First-principles data

GaAl5N6 (#156) by PBE0@PBE -> computed band gap 5.50 eV
CdHgZn2S4 (#156) by GW (G0W0@PBE) -> computed band gap 1.43 eV
SrPbTi2O6 (#123), +2.4% biaxial strain in the (001) plane, other dimensions held by DFT (PBE) -> computed band gap 1.78 eV [measured: Pb0.5Sr0.5TiO3 (alloy): optical gap 3.55 eV (film)]
Nb6SiAs (#200) by DFT (PBE) -> computed band gap 0.00 eV
Ba2LaTaO6 (R-3), +1% biaxial strain in the (0001) plane by HSE06@PBE -> computed band gap 5.23 eV
HfSnS2Se2 (#6), at 2 GPa by rev-vdW-DF2 -> computed band gap 0.00 eV
Tl2Te5 (I4/m), -1.6% biaxial strain in the (110) plane by DFT-LDA -> computed band gap 0.00 eV
RhAg2Cu2Al5 (#8), +4.5% shear strain between [001] and [010] by DFT (PBEsol) -> computed band gap 0.00 eV
LaIrSi3 (I4mm) by AM05 -> computed band gap 0.00 eV [measured: band gap 0 eV (a metal, no gap)]
NaAlSi (#129), +2.25% biaxial strain in the (001) plane, other dimensions held by DFT-LDA -> computed band gap 0.00 eV [measured: unstrained NaAlSi (P4/nmm): band gap 0 eV (a metal, no gap)]
Pt2S3Se (P3m1) by r2SCAN+rVV10 -> computed band gap 0.48 eV
VIrSi2 (Pmc21), -3% biaxial strain in the (001) plane, other dimensions held by r2SCAN meta-GGA -> computed band gap 0.00 eV
GeBi2Te4, sheet, +3% biaxial strain in its plane by HSE06 hybrid DFT -> computed band gap 0.34 eV
SnPbSi6 (#160), -1% biaxial strain in the (0001) plane by optB88-vdW -> computed band gap 0.00 eV
cuprite (Cu2O), at 6 GPa by GW (G0W0@PBEsol) -> computed band gap 1.13 eV [measured: Cu2O (Pn-3m) at ambient pressure: band gap 2.17 eV]
Sn2GeSeTe2 (#156) by PBEsol0 (remark: doubtful: the step to a band edge, which was taken from another method's bands, may not hold here) -> computed band gap 0.76 eV